Q: What does DFT (PBEsol) give for AlGa2N2P (I-4m2)?
A: The formation energy is -0.64 eV/atom.

Task: estimate the HSE06@PBE result for antifluorite Be$_2$C (-1.5% biaxial strain parallel to (001)).
Answer: calculated minimum direct band gap 5.029 eV

Q: What does DFT (PBEsol) give for C3 Nb1 Ta1 V1 (No. 107)?
A: The basal-plane ρλ is 6.845 10⁻¹⁶ Ω m², the (ρλ)_c is 21.26 10⁻¹⁶ Ω m², the Hill-averaged Poisson ratio is 0.223, the speed of sound (longitudinal, polycrystalline) is 7.944 km/s, the S-wave velocity of the polycrystalline material is 4.743 km/s and the Debye temperature from elastic constants is 716.7 K.

In the lab, ZrSiO4 (amorphous) shows a band gap of 6.0 eV.
Task: estimate the HSE06@PBE result for scheelite-type ZrSiO$_4$.
Answer: calculated band gap E$_g$ 6.44 eV

Task: estimate the PET-OMat-S (machine-learned potential) result for Cu1 Y1 (No. 221).
Answer: cell volume per atom 20.9 Å³ per atom

Q: What does DFT (PBE) give for Cd2 S1 Se1 (No. 115)?
A: The ΔH$_{mix}$ relative to CdS (F$\bar{4}$3m) and CdSe (F$\bar{4}$3m) is 6.035 meV/atom.

Task: estimate the EAM (force field) result for Mo2 Ta1 Ti1 (No. 225).
Answer: min. optical phonon freq. at Γ (imag. as negative) 151.0 cm⁻¹

As measured, ReB2 (P63/mmc) at ambient pressure has a volume of 9.08 Å³/atom (diffraction).
Q: What does r2SCAN meta-GGA give for hexagonal ReB2 (P63/mmc) (at 8 GPa)?
A: The cell volume per atom is 8.9 Å³ per atom.